With r2SCAN meta-GGA, we obtain for Sn2O (P-3m1) a resistivity times mean free path, ρλ (in the basal plane) of 7.448 10⁻¹⁶ Ω m² and a resistivity times mean free path, ρλ (along c) of 22.12 10⁻¹⁶ Ω m².
Calculations on TiTaWAl5 (P4/mmm) with PET-OMAD-S (machine-learned potential) yield a bulk modulus of 131 GPa.
With GGA-PBEsol, we obtain for hexagonal ordered Ta0.5Nb0.5Si (P-6m2) a volume of 20 Å³ per atom.
Calculations on tetragonal Si2GeC (P-4m2) with GFN1-xTB (tight binding) yield a density of states within about 0.4 eV of the Fermi level of 0.112 states/eV per atom.
Calculations on rock-salt scandium mononitride (Fm-3m) (under uniaxial strain of +1% in the [001] direction) with r2SCAN meta-GGA yield a density of 4.279 g/cm³, a mean distance to the nearest neighbour of 2.244 Å, a shortest distance from Sc to its first shell of neighbours of 2.244 Å, a longest distance from Sc to its first shell of neighbours of 2.272 Å and a mean transverse strain of -0.207 %. As measured, unstrained ScN (cubic, Fm-3m) has a density of 4.21 g/cm³ (theoretical (fully dense) density).
With GGA-PBEsol, we obtain for cubic HfOs (Pm-3m) a formation energy of -0.7 eV per atom. In the lab, it shows a formation enthalpy of -93.4 kJ/mol.
Calculations on GaAl2PSb2 (Cm) with GGA-PBEsol yield a calculated smallest direct gap of 0.826 eV.
Calculations on ZB indium(III) phosphide (under uniaxial strain of +1% in the [111] direction) with Vashishta (force field) yield a lowest optical phonon at the zone centre (negative if imaginary) of 315.1 cm⁻¹.
With HSE06 hybrid DFT, we obtain for 3R-CuRhO2 (under biaxial strain of +0.8% in the (0001) plane) a calculated band gap of 2.2 eV. As measured, unstrained CuRhO2 (3-layer polytype, R-3m) has a band gap of 1.9 eV (powder, absorption edge in diffuse reflectance).
With PET-MAD-S 1.6 (machine-learned potential), we obtain for TaW2N3 (P-6m2) (remark: without LO-TO splitting) a highest zone-center phonon of 454 cm⁻¹.
With GGA-PBEsol, we obtain for cubic HfNiGe (F-43m) a volume of 16 Å³ per atom.
With GGA-PBEsol, we obtain for hexagonal lanthanum oxysulfide (under biaxial strain of +3% in the (0001) plane) a volume of 20 Å³ per atom. In the lab, unstrained La2O2S (P-3m1) shows a volume of 19.70 Å³/atom (diffraction).
Calculations on GaBP2 (P3m1) with SevenNet-l3i5 (machine-learned potential) yield a formation energy of -0.1 eV per atom.
With r2SCAN meta-GGA, we obtain for tetragonal RuIrGeTi (P4mm) a density of states within about 0.2 eV of the Fermi level of 0.659 states/eV per atom, a mean Fermi velocity of 2.938 10⁵ m/s, a Drude plasma energy (mean over directions) of 3.681 eV, a Drude plasma energy (in the basal plane) of 4.213 eV, a Drude plasma energy (along c) of 2.266 eV and a resistivity times mean free path, ρλ (mean over directions) of 12.71 10⁻¹⁶ Ω m².
Calculations on wurtzite zinc(II) oxide (P63mc) with GGA-PBE yield an electron effective mass of 0.13 electron masses. Measurements on it find an electron mass of 0.27 m_e (wurtzite).
Calculations on HfMoN2 (P-6m2) with SevenNet-0 (machine-learned potential) yield a bulk modulus of 426 GPa.